Calculated properties

When Be3ZnSeTe3 [Pm] (+1% biaxial strain in the (100) plane) is calculated with DFT-HSE06, the lowest zone-center optical phonon frequency (negative if imaginary) is 58.68 1/cm.
When SrPt5 [P6/mmm] is calculated with HSEsol, the DOS within ~0.2 eV of EF is 0.442 states/eV per atom.
When LaAl2B2 [P-3m1] is calculated with DFT-HSE06, the computed E_gap is 0.00 eV.
When SrTiF6 [R-3m] is calculated with PET-MAD-S 1.6+D3(BJ) (machine-learned potential) (remark: without LO-TO splitting), the highest phonon wavenumber at q = 0 (without LO–TO splitting) is 633 1/cm.
When La3Zn2Ga [P4/mmm] (-0.75% biaxial strain in the (100) plane) is calculated with DFT-r2SCAN, the DOS within ~0.2 eV of EF is 1.030 states/eV per atom, the strain energy Es is 0.610 meV atom⁻¹ and the average in-plane stress (σxx + σyy)/2 (tensile > 0) is -0.489 GPa.
We ran DFT-HSE06 on Zr3CoNi2Si3 [P-62m] and found that its DOS within ~0.2 eV of EF is 0.455 states/eV per atom.
When lithium metasilicate (Li2SiO3) [Cmc21] is calculated with HSE06+BSE, the ground-state direct-exciton binding energy is 1.394 eV, the optical gap (lowest bright exciton) is 6.098 eV and the refractive index n at 589 nm with electron-hole interaction is 1.672. In experiments on Li2SiO3 (Cmc21), the refractive index is 1.604 (greatest principal value).
We ran AM05 on Ti2TaW5 [C2/m] (+4.5% biaxial strain in the (001) plane) and found that its DOS within ~0.2 eV of EF is 0.826 states/eV per atom.
When BaSr3Au2O4I2 [Cm] is calculated with DFT-r2SCAN, the directionally averaged hole effective mass (harmonic mean) is 5.384 m_e, the highest Gamma-point phonon wavenumber of the calculated cell is 590.0 1/cm and the energy of mixing ΔE_mix (reference states: Ba2AuO2I and Sr2AuO2I, both in space group R-3m) is 5.507 meV atom⁻¹.
We ran r2SCAN+rVV10 on manganese disulfide (MnS2) [P-3m1] and found that its atomic volume is 18.3 Å³ per atom. Experimentally, MnS2 (Pa-3) has a volume of 18.76 Å³/atom (diffraction).
We ran DFT-PBEsol on zirconium(IV) nitride (Zr3N4) [R-3m] (+0.8% biaxial strain in the (0001) plane) (remark: without LO-TO splitting) and found that its highest phonon wavenumber at q = 0 (without LO–TO splitting) is 672 1/cm.
We ran DFT-PBEsol on PtGaGe [F-43m] and found that its bulk modulus K is 131 GPa.